According to DFT-LDA, delta-TiH2 (ε_biax = -1.5% in the (001) plane) has a density of states within about 0.2 eV of the Fermi level of 0.487 states/eV per atom, a mean Fermi velocity of 2.041 10⁵ m/s, a Drude plasma energy (mean over directions) of 3.033 eV, a Drude plasma energy (in the basal plane) of 3.099 eV, a Drude plasma energy (along c) of 2.895 eV and a resistivity times mean free path, ρλ (mean over directions) of 12.76 10⁻¹⁶ Ω m². At the MACE-MPA-0 (machine-learned potential) level, Be [P63/mmc] (at a pressure of 2.5 GPa) shows a volume of 7.7 Å³/atom. In the lab, Be (P63/mmc) at ambient pressure shows a volume of 8.11 Å³/atom (diffraction). According to GGA-PBEsol, ZrHf2C3 [P-3m1] (constrained to the Hf2TiC3 lattice) has a phonon-limited resistivity at 300 K of 10.4 μΩ cm. According to GGA-PBEsol, ZnNaAs [P4/nmm] (under biaxial strain of -2.25% in the (001) plane, other dimensions fixed) has an energy relative to the unstrained cell of 8.653 meV/atom and a mean in-plane stress, positive in tension of -2.972 GPa. At the DFT-LDA level, AlBP2 [R3m] (+1% uniaxial strain parallel to [11-20]) shows a volume of 15.8 Å³/atom. According to Tersoff (force field), SiGe [P-3m1] (+3.6% uniaxial strain parallel to [0001]) has an energy relative to the unstrained cell of 13.19 meV/atom and a uniaxial stress, positive in tension of 5.474 GPa. According to GGA-PBE, hcp La [P63/mmc] has a density of states within about 0.2 eV of the Fermi level of 1.972 states/eV per atom. According to r²SCAN, AlCuPt [P3m1] has an elastic Debye temperature of 313.3 K. At the GGA-PBEsol level, TaSbS2 [P-6m2] shows a lowest optical phonon at the zone centre (negative if imaginary) of 43.84 cm⁻¹. At the r²SCAN level, Ru2Nb4CN [P-3m1] (remark: without LO-TO splitting) shows a top optical phonon of 629 cm-1. At the r²SCAN level, B2 AgMg [Pm-3m] (at a pressure of 5 GPa) shows an electron-phonon coupling constant λ of 0.199 and an electrons' mean free path at 300 K of 30.19 nm. At the GGA-PBEsol level, NaKTe [P4/nmm] shows a mean electron mass of 0.22 m_e. At the r²SCAN level, hcp Re [P63/mmc] (ε_biax = -1.2% in the (0001) plane) shows a lowest optical phonon at the zone centre (negative if imaginary) of 56.79 cm⁻¹. According to WC, rutile RuO2 (-0.5% uniaxial strain parallel to [001]) has a density of states within about 0.2 eV of the Fermi level of 0.572 states/eV per atom, an energy relative to the unstrained cell of 0.369 meV/atom and a uniaxial stress, positive in tension of -2.114 GPa. At the GGA-PBEsol level, CuAl [P63/mmc] shows a resistivity times mean free path, ρλ (mean over directions) of 12.04 10⁻¹⁶ Ω m², a resistivity times mean free path, ρλ (in the basal plane) of 12.21 10⁻¹⁶ Ω m², a resistivity times mean free path, ρλ (along c) of 11.71 10⁻¹⁶ Ω m², a Poisson's ratio (Hill average) of 0.311, a longitudinal speed of sound in a polycrystal of 5.845 km/s and a transverse speed of sound in a polycrystal of 3.061 km/s. According to HSE, BeO [P42/mnm] (+2.25% shear strain between [100] and [001]) has a theoretical smallest direct gap of 9.132 eV. When unstrained BeO (bromellite, P63mc) is measured, the band gap is 10.2 eV. At the GGA-PBEsol level, AlB2-type MgB2 [P6/mmm] shows a lowest optical phonon at the zone centre (negative if imaginary) of 339.1 cm⁻¹ and an electrons' mean free path at 300 K of 19.49 nm. According to DFT-LDA, NbSiC2 [P3m1] has a mean Fermi velocity of 3.057 10⁵ m/s. At the optB86b-vdW level, NbW2CN2 [P3m1] shows a volume of 10.6 Å³/atom. According to HSE06@PBE, CsAu [Pm-3m] (+2.4% biaxial strain in the (110) plane, other dimensions held) has a theoretical smallest direct gap of 1.610 eV. At the GGA-PBEsol level, L10 GaTi shows a phonon-limited resistivity at 300 K of 15.7 μΩ cm. At the PBE0@PBE level, cubic Rb2Te shows a theoretical band gap of 3.40 eV. When Rb2Te (phase not stated) is measured, the band gap is 3.3 eV. At the HSEsol level, zinc-blende BP [F-43m] (+2.25% shear strain between [110] and [001]) shows a theoretical smallest direct gap of 4.028 eV. Measurements on BP (F-43m) find a smallest direct gap of 4.25 eV (film, photo- and electroreflectance). At the GGA-PBE level, CsCl-type GaRu shows a theoretical band gap of 0.00 eV. According to DFT-LDA, 6H-SiC [P63mc] (ε_biax = +2.4% in the (11-20) plane) has a theoretical smallest direct gap of 2.927 eV. In experiments on unstrained SiC (3C, F-43m), the smallest direct gap is 5.8 eV (X5v-X1c critical point transition, assigned with band calculation, reflectivity). At the GW (G₀W₀@PBEsol) level, layered LiCoO2 [R-3m] (at 3 GPa) shows a theoretical smallest direct gap of 1.936 eV. At the GGA-PBEsol level, Al2InNAs2 [I-4m2] shows a bulk modulus of 85 GPa. According to modified Tersoff (force field), hexagonal diamond Si (+1.5% uniaxial strain parallel to [11-20]) has an energy relative to the unstrained cell of 2.530 meV/atom and a uniaxial stress, positive in tension of 2.717 GPa. According to GGA-PBEsol, ε-FeSi [P213] has a lowest optical phonon at the zone centre (negative if imaginary) of 212.6 cm⁻¹, a mean lattice thermal conductivity at 300 K of 23.50 W/(m K) and a mean lattice thermal conductivity at 300 K with a single isotope of each element of 24.05 W/(m K). Experimentally, it has a thermal conductivity of 10.13 W/(m K) (293 K). According to rSCAN, InAlCdSe4 [I-4] (remark: doubtful: it includes the strain energy of another functional's geometry) has an energy of formation of -0.85 eV/atom. At the DFT-LDA level, LuAsO4 [I41/amd] shows a volume of 12.3 Å³/atom. Experimentally, it has a volume of 12.53 Å³/atom (diffraction). At the GGA-PBEsol level, CuAu-ordered AlGaN2 [P-4m2] shows a theoretical band gap of 2.80 eV.